fcc Co by DFT-PBEsol -> elastic constant C12 196.2 GPa, elastic constant C44 164.7 GPa, largest spin moment on one atom 1.587 μB, Poisson's ratio (Hill average) 0.293, longitudinal speed of sound in a polycrystal 6.482 km/s, transverse speed of sound in a polycrystal 3.505 km/s; vs measured: C12 = 160 GPa (298 K), C44 = 92 GPa (298 K), Poisson's ratio = 0.337 (β (fcc), 298 K); Co (P63/mmc): transverse speed of sound = 3000 m/s; Co (cubic close-packed (fcc), nanocrystalline, Fm-3m): ordered moment = 1.8 μB (film, 21.6 nm, for Co, 300 K, SQUID magnetometry); Co (hcp, P63/mmc): longitudinal speed of sound = 5798 m/s, or 5.798 km/s (polycrystal)
Nb4TiCN4 in R3m, under an applied pressure of 2.5 GPa by DFT-PBE -> calculated band gap 0.00 eV
RbN2 in I4/mmm by PET-OMat-S (machine-learned potential) (remark: without LO-TO splitting) -> highest zone-center phonon 1944 cm⁻¹
Au2HgSiTe4 in I-42m by DFT (LDA) -> formation energy 0.14 eV per atom
CuLaScO4 in I4mm by DFT-PBE -> density of states within about 0.2 eV of the Fermi level 0.171 states/eV per atom
Cu2FeSnS4 in Fmm2 by DFT-PBEsol -> largest spin moment on one atom 2.998 μB
Ga2Se2Te in R-3m by DFT (LDA) -> density of states within about 0.2 eV of the Fermi level 0.292 states/eV per atom
Ge2COS in Cc by MACE-MPA-0 (machine-learned potential) -> lowest optical phonon at the zone centre (negative if imaginary) 92.02 cm⁻¹